Simulation summary

Q: What does LDA give for the (10-10) surface of Sc3Pt2 (P-3m1) (slab thickness = 7.9 Å)?
A: The WF is 4.04 eV.

Task: estimate the rMS-RPBEl result for a neutral Hf vacancy in a sheet of Hf2TaSe6 (27-atom cell, from the pure elements) (remark: doubtful: it includes the strain energy of another functional's geometry).
Answer: defect formation enthalpy ΔHf 5.17 eV

Q: What does HSE06+D3 give for a freestanding sheet of Sb2SSe2 (R3m) (3 ML)?
A: The calculated lowest direct bandgap is 0.415 eV.
In experiments on Sb2SSe2 (alloy, Pnma), the band gap is 1.25 eV (nanostructure, optical absorption).

Task: estimate the r2SCAN result for PdTe (R3m).
Answer: atomic volume 22.7 Å^3/atom
In the lab, PdTe (P63/mmc) shows a volume of 21.17 Å³/atom (diffraction).

Q: What does HSE06 give for a neutral Ag-on-Zr antisite defect in CsRbAg2ZrTe4 (P2) (36-atom cell, chemical potentials of the pure elements) (remark: doubtful: it includes the strain energy of another functional's geometry)?
A: The defect formation enthalpy ΔHf is 5.27 eV.

Q: What does r2SCAN give for the (11-20) surface of Hf4AuZnN2 (P-6m2) (slab thickness = 4.8 Å)?
A: The WF is 3.64 eV.

Q: What does HSE06 give for the (010) surface of Ti2Nb2In (C2/m) (slab thickness = 11.1 Å)?
A: The DOS near EF (about ±0.2 eV) is 0.849 states/eV per atom.

Task: estimate the PBEsol result for the (010) surface of InAl2Sb3 (Cc) (20.0 Å film).
Answer: calculated VBM–CBM gap 0.64 eV

Q: What does rVV10 give for a neutral Mo vacancy defect (site 2 of 2) in NbMo2Se2Te4 (P3m1) (36-site supercell) (remark: doubtful: the cells may differ in a second way, such as a distortion that only some of them made, so their differences needn't come from the stated change)?
A: The DOS near EF (about ±0.4 eV) is 0.597 states/eV per atom.

Task: estimate the PBEsol result for Ba2Ru7O18 (P-1) (remark: doubtful).
Answer: E_f -1.41 eV per atom

Task: estimate the PBEsol+D3 result for a freestanding sheet of BiSbSe3.
Answer: harmonic mean of the directional hole effective masses 0.860 m_0

Q: What does PBEsol give for a neutral Pt vacancy defect in CoPtNiSi3 (R3m) (24-atom cell, chemical potentials of the pure elements)?
A: The defect formation enthalpy ΔHf is 1.95 eV.